{"compound": "CsTaS3", "space_group": "P63mc", "method": "PBEsol", "average volume per atom [Å^3/atom]": 27.0}
{"compound": "Pd3Cu3Sn2", "space_group": "R3m", "method": "PET-OMat-S (machine-learned potential)", "wavenumber of the lowest-lying optical phonon at the Brillouin zone centre (negative if imaginary) [cm-1]": 33.43}
{"compound": "CaHBr", "space_group": "P4/nmm", "method": "PBE+D3(BJ)", "wavenumber of the lowest-lying optical phonon at the Brillouin zone centre (negative if imaginary) [cm-1]": 84.73}
{"compound": "Ni2Ge", "space_group": "Pnma", "system": "+6.75% shear strain between [010] and [001]", "method": "PET-OMat-S (machine-learned potential)", "energy relative to the unstrained structure [meV/atom]": 7.554, "tangential stress [GPa]": 2.962}
{"compound": "spinel NiCr2O4", "space_group": "Fd-3m", "system": "-1.5% uniaxial strain along [001]", "method": "BLYP", "net magnetic moment μ [Bohr magnetons per atom]": 0.57, "expt.": "unstrained NiCr2O4 (spinel, Fd-3m): saturation moment per atom = 0.0457 μB"}
{"compound": "TaNbO5", "space_group": "P2/m", "method": "PBEsol", "remark": "doubtful", "average electron effective mass [m_0]": 0.41}
{"compound": "AuCu3Sn4", "space_group": "Pmma", "method": "r2SCAN+rVV10", "remark": "doubtful: it includes the strain energy of another functional's geometry", "enthalpy of formation [eV per atom]": -0.03}
{"compound": "AgAuI2", "space_group": "P3m1", "method": "PET-OMat-S+D3(BJ) (machine-learned potential)", "wavenumber of the lowest-lying optical phonon at the Brillouin zone centre (negative if imaginary) [cm-1]": -43.40}
{"compound": "AlB2N2P", "space_group": "Cm", "method": "PET-MAD-S 1.6+D3(BJ) (machine-learned potential)", "average volume per atom [Å^3/atom]": 13.1}
{"compound": "ZrSe2", "space_group": "P4_2/nmc", "method": "LAK", "remark": "doubtful: it includes the strain energy of another functional's geometry", "ΔE (vs. P21/c phase) [meV/atom]": 177.7}
{"compound": "α-Na2IrO3", "system": "+1.5% uniaxial strain along [100]", "method": "PBE", "a-axis length [angstrom]": 5.623, "unit-cell parameter b [angstrom]": 9.519, "lattice parameter c [angstrom]": 5.629, "theoretical density [g/cm³]": 6.702, "average distance from each atom to its closest neighbor [angstrom]": 2.143, "shortest bond length from Ir to its first coordination sphere [angstrom]": 2.057, "expt.": "Na2IrO3 (C2/m): a = 5.43, b = 9.4, c = 5.61 Å (single crystal, single-crystal XRD, on the paper's own axes)"}
{"compound": "MoO2", "system": "nanosheet", "method": "PBEsol", "theoretical minimum direct energy gap [eV]": 1.808}
{"compound": "ZrWO5", "space_group": "Pmn2_1", "method": "PBEsol", "average volume per atom [Å^3/atom]": 14.3}
{"compound": "Ga8Se5S3", "space_group": "P3m1", "method": "r2SCAN+D3(BJ)", "theoretical minimum direct energy gap [eV]": 1.499}
{"compound": "CuZr", "space_group": "Cm", "method": "PBE", "remark": "doubtful: it includes the strain energy of another functional's geometry", "enthalpy of formation [eV per atom]": -0.12}
{"compound": "rock-salt SnTe", "method": "PBE", "average volume per atom [Å^3/atom]": 32.7, "expt.": "volume = 31.55 Å³/atom (diffraction)"}
{"compound": "Co3Fe", "space_group": "Pm-3m", "method": "PBE", "C12 [GPa]": 172.8, "C44 [GPa]": 131.5, "largest atomic spin magnetic moment [Bohr magnetons]": 2.624, "Poisson's ratio (Voigt–Reuss–Hill average)": 0.313, "aggregate compressional wave velocity VP [km/s]": 6.103, "vt (polycrystal) [km/s]": 3.185}
{"compound": "Hf3S4Se2", "space_group": "P-3m1", "method": "rev-vdW-DF2", "wavenumber of the lowest-lying optical phonon at the Brillouin zone centre (negative if imaginary) [cm-1]": -25.86}
{"compound": "orthorhombic PtSi", "space_group": "Pnma", "system": "-2.4% biaxial strain in the (001) plane", "method": "PBE", "remark": "doubtful: the k-mesh, or the interpolation on it, may be too coarse", "DOS near EF (about ±0.2 eV) [states/eV per atom]": 0.234}
{"compound": "cubic TiS2", "method": "PBE", "average volume per atom [Å^3/atom]": 19.7, "expt.": "TiS2 (C2/m): volume = 39.12 Å³/atom (diffraction)"}
{"compound": "Pb3S2Se", "space_group": "I4/mmm", "method": "PBEsol", "bulk elastic modulus [GPa]": 57}
{"compound": "CdIn2SnO6", "space_group": "P-6m2", "method": "MACE-MPA-0 (machine-learned potential)", "arithmetic mean of the Voigt and Reuss shear moduli [GPa]": 16.80, "VRH-averaged elastic modulus E [GPa]": 47.51, "C11 [GPa]": 184.2, "C12 [GPa]": 175.0, "C13 [GPa]": 60.34, "C33 [GPa]": 70.71}
{"compound": "Li5VO5", "space_group": "C2/c", "method": "r2SCAN", "net magnetic moment μ [Bohr magnetons per atom]": 0.00}
{"compound": "ScInN2", "space_group": "R-3m", "system": "+1% biaxial strain in the (0001) plane", "method": "PBE", "ε⊥ (normal to the (0001) plane) [%]": -0.522}
{"compound": "Ru3PtPdNi", "space_group": "Pmm2", "system": "-1% biaxial strain in the (001) plane", "method": "rSCAN", "DOS near EF (about ±0.2 eV) [states/eV per atom]": 1.370}
{"compound": "rock-salt AlAs", "space_group": "Fm-3m", "system": "-1.5% biaxial strain in the (001) plane", "method": "GFN1-xTB (tight binding)", "energy relative to the unstrained structure [meV/atom]": 5.425, "mean in-plane stress (negative in compression) [GPa]": -3.826}
{"compound": "PdNiSn2", "space_group": "P-3m1", "method": "PBEsol", "DOS near EF (about ±0.2 eV) [states/eV per atom]": 0.503, "average Fermi velocity [10⁵ m/s]": 7.296}
{"compound": "Al2S3", "space_group": "R-3c", "system": "+3% biaxial strain in the (0001) plane", "method": "SevenNet-l3i5 (machine-learned potential)", "wavenumber of the lowest-lying optical phonon at the Brillouin zone centre (negative if imaginary) [cm-1]": 157.7}
{"compound": "Cu2InAlTe4", "space_group": "I-4", "method": "revPBE", "harmonic average of the effective mass of holes over crystal directions [m_0]": 0.168}
{"compound": "MnBi", "space_group": "P6_3/mmc", "system": "spins alternating (0001) planes", "method": "PBE", "average volume per atom [Å^3/atom]": 23.3, "expt.": "MnBi (P63/mmc): volume = 24.50 Å³/atom (diffraction)"}
{"compound": "ZrTi3Si3Ge", "space_group": "Pm", "method": "PBEsol", "DOS near EF (about ±0.2 eV) [states/eV per atom]": 0.298}
{"compound": "La2MnFeO6", "space_group": "R-3", "method": "rSCAN", "remark": "not the ground state", "net magnetic moment μ [Bohr magnetons per atom]": 0.10}